At the DFT (LDA) level, TaGa3 (I4/mmm) (biaxial ε_∥ = +1%, (001) plane) shows an average volume per atom of 15 Å3/atom. When unstrained TaGa3 (I4/mmm) is measured, the volume is 16.05 Å³/atom (diffraction). At the DFT-r2SCAN level, α-Zr (P6_3/mmc) (biaxial ε_∥ = -3%, (10-10) plane) shows an average volume per atom of 23 Å3/atom. In experiments on unstrained Zr (P63/mmc), the volume is 23.28 Å³/atom (diffraction). At the PET-OMat-S (machine-learned potential) level, ordered Si0.5Ge0.375Sn0.125 (Pm) shows an average volume per atom of 23 Å3/atom. At the DFT-PBE level, BaSrHf2O6 (P4/mmm) shows an average volume per atom of 15 Å3/atom.